MgGa2N2F2 (F-43m) was studied in PBE, where its formation energy equals -1.13 eV per atom.

Li2BiNbO6 (R-3) was studied in LAK (remark: doubtful: it includes the strain energy of another functional's geometry), where its formation energy equals -2.03 eV per atom.

ordered W0.5Mo0.5Se2 (P-6m2) was studied in rev-vdW-DF2, where its formation energy equals -0.62 eV per atom.

klockmannite CuSe (P6_3/mmc) was studied in optB86b-vdW (remark: doubtful: it includes the strain energy of another functional's geometry), where its formation energy equals -0.10 eV per atom. In experiments on it, the formation enthalpy is -39.5 kJ/mol, or -0.2047 eV/atom (powder, 298.15 K, calorimetry).

Ga3Al4P7 (R3m) (R3m order with 43% unlike pairs) was studied in PBEsol, where its formation energy equals -0.50 eV per atom.

Ba3ZrPb2O9 (P-3m1) was studied in r2SCAN, where its formation energy equals -2.48 eV per atom.

Ca3SeTe2 (P-6m2) was studied in PBEsol, where its formation energy equals -1.70 eV per atom.

Co6Ag (P-3m1) was studied in PBEsol, where its formation energy equals 0.16 eV per atom.

NbW2CN2 (P3m1) was studied in BLYP (remark: doubtful: it includes the strain energy of another functional's geometry), where its formation energy equals -0.31 eV per atom.

Within LAK, Pb2LaTaO6 (Pmm2) (remark: doubtful: it includes the strain energy of another functional's geometry) is found to have a formation energy of -2.62 eV per atom.

Within r2SCAN+rVV10, Ga5AlP6 (R3) is found to have a formation energy of -0.54 eV per atom.

Within SevenNet-0 (machine-learned potential), PbCuTiO4 (I4mm) is found to have a formation energy of -1.55 eV per atom.

Within PBE+U, Li2WCo3O8 (Cc) is found to have a formation energy of -1.80 eV per atom.

Within PET-OMat-S (machine-learned potential), BaCaMg4Bi4 (P2/m) is found to have a formation energy of -0.54 eV per atom.

Cd3Sb2 (Pn-3m) was studied in PET-OMat-S (machine-learned potential), where its formation energy equals 0.08 eV per atom. As measured, Cd3Sb2 (phase not stated) has a formation enthalpy of -4 kcal/mol (298 K).

NiCu (Cmmm) was studied in PBE, where its formation energy equals 0.06 eV per atom.

Nb2CIn MAX phase (P6_3/mmc) was studied in LAK (remark: doubtful: it includes the strain energy of another functional's geometry), where its formation energy equals -0.51 eV per atom.

H2NbSbO6 (R-3) was studied in SevenNet-0 (machine-learned potential), where its formation energy equals -1.44 eV per atom.

WSn2S6 (P-3m1) was studied in rev-vdW-DF2, where its formation energy equals -0.48 eV per atom.

TiMo2Si2C5 (R3m) was studied in SevenNet-0 (machine-learned potential), where its formation energy equals -0.03 eV per atom.

La2Rh2Li (P4/mbm) was studied in PBEsol, where its formation energy equals -0.47 eV per atom.

Zn6S5Se (P3m1) was studied in PBEsol, where its formation energy equals -0.78 eV per atom.

Cu3Ni5 (I4/mmm) was studied in LDA (remark: doubtful: it includes the strain energy of another functional's geometry), where its formation energy equals 0.09 eV per atom.

A sheet of In2SeS was studied in r2SCAN, where its formation energy equals -0.68 eV per atom.

Within LDA, W2CoNiSi2 (R-3m) (remark: doubtful: it includes the strain energy of another functional's geometry) is found to have a formation energy of 0.11 eV per atom.

TaW2Mo (Pmmm) was studied in LDA, where its formation energy equals -0.11 eV per atom.

Within PBEsol, Pb5P (R32) is found to have a formation energy of 0.16 eV per atom.

Within LDA, Pb3C2Ge (P3m1) (remark: doubtful: it includes the strain energy of another functional's geometry) is found to have a formation energy of 1.23 eV per atom.

Within WC, cubic perovskite RbMgF3 (Pm-3m) is found to have a formation energy of -3.26 eV per atom.

WC-type TaC (P-6m2) was studied in SCAN, where its formation energy equals -0.20 eV per atom. In experiments on TaC (Fm-3m), the formation enthalpy is -34.6 kcal/mol (298 K).

ordered Mg0.25Zn0.75Se (R3m) was studied in LDA, where its formation energy equals -0.79 eV per atom.

Within LAK, HfSe2 (P2_1/c) (remark: doubtful: it includes the strain energy of another functional's geometry) is found to have a formation energy of -1.26 eV per atom.